compound & symmetry & case & functional & remark & result & observed \\
\hline
Ti$_{4}$MoB$_{2}$ & Cmmm, No. 65 & - & r²SCAN & - & formation energy -0.50 eV/atom & - \\
PbCuAsO4 & P-1 & - & r²SCAN & - & hole mass in the heaviest direction 30.08 mₑ; holes' distance to the next band at their edge 0.58 eV; electrons' least distance to the next band, among the states near their edge 1.02 eV; holes' least distance to the next band, among the states near their edge 0.41 eV & - \\
LuZrSb & P4/nmm, No. 129 & - & r2SCAN+rVV10 & - & formation energy -0.87 eV/atom & - \\
ZrCl$_{2}$ & P6$_{3}$/mmc, No. 194 & - & HSE06+D3 & - & volume 20.4 Å³/atom & ZrCl2 (R3m): volume 21.33 Å³/atom (diffraction) \\
Pd2PtH2 & Imm2 & - & HSE06, intrinsic part, bands filled at 300 K & - & spin Hall conductivity in HSE06 443 ħ/e S/cm; spin Hall conductivity in HSE06 with the spin along its own flow 271 ħ/e S/cm & - \\
Mg$_{13}$Zn$_{5}$Te$_{6}$O$_{36}$ & P1, No. 1 & - & r²SCAN & - & density 4.96 g/cm³; energy above competing phases 12 meV/atom; cohesive energy 4.51 eV/atom & - \\
HoTaO4 & P2/c & (010) surface & r²SCAN & 4f levels left out & ionization energy 7.94 eV & - \\
chalcopyrite CdSiAs$_{2}$ & I$\bar{4}$2d, No. 122 & - & r²SCAN & - & electronic permittivity by r2SCAN 11.44 & electronic permittivity 11.6 (in the basal plane) \\
LiFeSe$_{2}$ & I$\bar{4}$2d, No. 122 & - & r²SCAN & - & net magnetic moment 0.00 μB/atom & - \\
CsTiI$_{3}$ & I4/mcm, No. 140 & - & r2SCAN+rVV10 & - & volume 38.8 Å³/atom & - \\
NaPd$_{3}$H$_{2}$ & P4/mmm, No. 123 & - & r²SCAN & - & net magnetic moment 0.00 μB/atom & - \\
SnCl$_{3}$ & P31c, No. 159 & - & r2SCAN+rVV10 & - & formation energy -1.20 eV/atom & - \\